First-principles data

crystal, symmetry, system, measured, theory, remark, result
antiperovskite Ti₃InC, -, -, -, PET-OMAD-S (machine-learned potential), -, bulk modulus 147 GPa
InGaN2, P-4m2, -, "In0.5Ga0.5N (alloy, wurtzite, P63mc): band gap = 1.75 eV (film, 295 K, optical absorption)", TASK, -, theoretical band gap 1.17 eV
AgAl, P3̄m1, -, -, SCAN, -, mean Fermi velocity 8.465 10⁵ m/s
CaPb₂P₂, P3̄m1, -, -, PBEsol, -, lowest optical phonon at the zone centre (negative if imaginary) 44.21 cm⁻¹
TiSiC₂, P3m1, +1% uniaxial strain along [0001], -, GLLB-SC, doubtful, mean electron effective mass 0.36 m_e
NaYS₂, R3̄m, at 2 GPa, "NaYS2 (R-3m) at ambient pressure: volume = 22.49 Å³/atom (302 K, diffraction)", PBEsol, -, volume 21.2 Å³/atom
antifluorite Li₂S, -, -1.5% biaxial strain in the (110) plane, -, GW (G0W0@PBE), -, theoretical smallest direct gap 6.167 eV
ordered Nb₀.₅Ta₀.₅W, P4/mmm, -, -, PBE, -, density of states within about 0.2 eV of the Fermi level 0.646 states/eV per atom; mean Fermi velocity 7.052 10⁵ m/s
fluorite-type PtAl₂, -, -, -, PBEsol, doubtful, electron-phonon coupling constant λ 0.404
PdAuGaSb, P3m1, -, -, PBE, -, density of states within about 0.2 eV of the Fermi level 0.354 states/eV per atom; mean Fermi velocity 8.067 10⁵ m/s
WC-type NbN, -, -, "NbN (phase not stated): band gap = 0 eV (a metal, no gap)", RPBE+SOC, -, theoretical band gap 0.00 eV
layered LiNbO₂, -, at 8 GPa, -, PBEsol, -, hole mass (harmonic mean over directions) 0.611 m_e
RbAuTe, P63/mmc, -, -, r2SCAN, -, theoretical band gap 0.00 eV
wurtzite CdS, P63mc, at 3 GPa, CdS (P63mc) at ambient pressure: Debye temperature = 219 K, PBEsol, -, elastic Debye temperature 199.4 K
ordered Cs₀.₅Na₀.₅I, P4/mmm, -, -, LDA, -, volume 44.3 Å³/atom
Sc₄AgRh₃, Im3̄m, -, -, LDA, -, volume 16.3 Å³/atom